{"formula": "Zr₄TiHfN₆", "sg": "P3m1, No. 156", "xc": "LDA+SOC", "D(E) averaged from about 0.4 eV below to about 0.4 eV above EF [states/eV per atom]": 0.334}
{"formula": "L12 MnPt₃", "experiment": "ordered moment = 3.6 μB (for Mn)", "xc": "DFT-HSE06", "D(E) averaged from about 0.4 eV below to about 0.4 eV above EF [states/eV per atom]": 0.495, "near-EF spin polarization [%]": 9.86, "largest on-site spin moment [μ_B]": 4.343}
{"formula": "Pd₅Sn₇", "sg": "I4mm, No. 107", "case": "-3% uniaxial strain along [100]", "xc": "DFT-HSE06", "D(E) averaged from about 0.4 eV below to about 0.4 eV above EF [states/eV per atom]": 0.292, "strain energy per atom [meV atom⁻¹]": 5.872, "uniaxial stress (tension positive) [GPa]": -3.042}
{"formula": "ZrTiV10", "sg": "C2/m", "xc": "MS1", "D(E) averaged from about 0.4 eV below to about 0.4 eV above EF [states/eV per atom]": 1.611}
{"formula": "ordered Sn₃.₅Si₂.₅C", "sg": "R3m, No. 160", "xc": "optB88-vdW", "D(E) averaged from about 0.4 eV below to about 0.4 eV above EF [states/eV per atom]": 0.300}
{"formula": "TiGaSb", "sg": "P4/nmm", "xc": "OFR2", "D(E) averaged from about 0.4 eV below to about 0.4 eV above EF [states/eV per atom]": 0.790}
{"formula": "In₃Al₃P₅Sb", "sg": "P3m1, No. 156", "xc": "DFT-PBEsol", "D(E) averaged from about 0.4 eV below to about 0.4 eV above EF [states/eV per atom]": 0.098, "shear modulus (VRH average) [GPa]": 30.26, "modulus of elasticity (Hill average) [GPa]": 78.90, "C11 [GPa]": 109.0, "C12 [GPa]": 45.81, "C13 [GPa]": 40.55}
{"formula": "CaCoAgGe2", "sg": "F222", "xc": "DFT-HSE06", "D(E) averaged from about 0.4 eV below to about 0.4 eV above EF [states/eV per atom]": 0.285, "near-EF spin polarization [%]": -4.36, "largest on-site spin moment [μ_B]": 2.032}
{"formula": "FeCoNiZnN", "sg": "Pmmm, No. 47", "xc": "r²SCAN+rVV10", "D(E) averaged from about 0.4 eV below to about 0.4 eV above EF [states/eV per atom]": 0.528, "near-EF spin polarization [%]": -66.13, "largest on-site spin moment [μ_B]": 2.472}
{"formula": "ZrTi3Te8", "sg": "R-3m", "case": "-1.5% uniaxial strain along [1-100]", "xc": "r²SCAN+D3(BJ)", "D(E) averaged from about 0.4 eV below to about 0.4 eV above EF [states/eV per atom]": 0.390, "strain energy per atom [meV atom⁻¹]": 1.130, "uniaxial stress (tension positive) [GPa]": -0.933}
{"formula": "NbTaV", "sg": "Imma, No. 74", "xc": "r²SCAN+D3(BJ)-ATM", "D(E) averaged from about 0.4 eV below to about 0.4 eV above EF [states/eV per atom]": 1.157, "E_mix (ref. NbV₂ and NbTa₂, both Fd3̄m) [meV atom⁻¹]": 7.969}
{"formula": "Ba₆NaCd₂In₃", "sg": "Immm, No. 71", "case": "+2% biaxial strain in the (010) plane", "xc": "HISS+SOC", "D(E) averaged from about 0.4 eV below to about 0.4 eV above EF [states/eV per atom]": 0.714, "strain energy per atom [meV atom⁻¹]": 2.838, "mean in-plane stress σ∥ (positive = tensile) [GPa]": 0.544}
{"formula": "rock-salt InAs", "sg": "Fm-3m", "xc": "optB88-vdW", "D(E) averaged from about 0.4 eV below to about 0.4 eV above EF [states/eV per atom]": 0.571, "frequency of the highest optical mode at Γ in the computed cell [cm⁻¹]": 157.1}
{"formula": "In₃SbTe₂ (indium antimony telluride)", "sg": "C2/m, No. 12", "xc": "DFT-r2SCAN", "D(E) averaged from about 0.4 eV below to about 0.4 eV above EF [states/eV per atom]": 0.296}
{"formula": "Y₄Cu₃Ir", "sg": "Im3̄m, No. 229", "xc": "DFT-PBEsol", "D(E) averaged from about 0.4 eV below to about 0.4 eV above EF [states/eV per atom]": 0.670, "E_mix (ref. YIr and YCu, both Pm3̄m) [meV atom⁻¹]": -29.15}
{"formula": "Hf₂TiZr₆Ag₃", "sg": "Cmmm, No. 65", "case": "+1.5% biaxial strain in the (001) plane", "xc": "DFT-HSE06", "D(E) averaged from about 0.4 eV below to about 0.4 eV above EF [states/eV per atom]": 0.697, "strain energy per atom [meV atom⁻¹]": 3.415, "mean in-plane stress σ∥ (positive = tensile) [GPa]": 1.789}